Ca4Au3Sb in Im-3m by r2SCAN with spin-orbit coupling → Eg (r2SCAN+SOC) 0.00 eV
Mn₂K₃O₈ in R3̄m, rhombohedral by r2SCAN+U (remark: the magnetic order is undecided) → net magnetization 0.1 Bohr magnetons per atom
half-Heusler SnPdTi in F4̄3m, cubic by Boltzmann equation in r2SCAN → coherence fraction κC/(κP + κC) at 300 K from r2SCAN BTE calculations 0.49 %, κph anisotropy ratio (max/min, 300 K, r2SCAN-BTE) 1.00, lowest directional κL at 300 K (r2SCAN, phonon BTE) 14.55 W m-1 K-1, average phonon linewidth-to-frequency ratio at 300 K from the Boltzmann transport equation with r2SCAN 0.57 %, average lattice thermal conductivity at 300 K from the Boltzmann transport equation with r2SCAN 14.55 W m-1 K-1
TaZrC₂ in R3̄m, rhombohedral by PBEsol → mean atomic volume 12 Å³/atom
GaGd₃O₆ in Cmc2₁, orthorhombic by r2SCAN, quasi-harmonic to first order → αV/3 at 300 K (r2SCAN) 8.6 ppm/K, r2SCAN average linear TEC in the range 300–1000 K 9.7 ppm/K, r2SCAN-calculated mean Grüneisen constant at 300 K 1.51, (∂P/∂T)_V at 300 K (r2SCAN) 3.63 MPa/K; vs expt.: linear thermal expansion coefficient = 9.76 10⁻⁶/K (polycrystal, 298 to 1273 K, high-temperature X-ray diffraction)
Zr₃Sc₂N₄ in C2/m, monoclinic by r²SCAN → ρ 5.87 g/cm3, energy above the convex hull of competing phases 58 meV per atom, atomization energy per atom 6.74 eV/atom, electronic DOS g(EF) 0.31 per eV per atom
Sn₄Zr₈CN₃ in P3̄m1, trigonal by PBEsol → bulk modulus B0 149 GPa
Cr₄MnZnS₈ in F4̄3m, cubic, start: r²SCAN by G₀W₀@r2SCAN → fundamental gap from single-shot GW on top of r²SCAN 1.83 eV, minimum direct quasiparticle gap within a single spin channel (G_0W_0, r²SCAN starting point) 1.83 eV, splitting between majority- and minority-spin conduction band minima in r²SCAN-based G0W0 0.35 eV, energy separation between the spin-up and spin-down valence band maxima in single-shot GW starting from r2SCAN 0.05 eV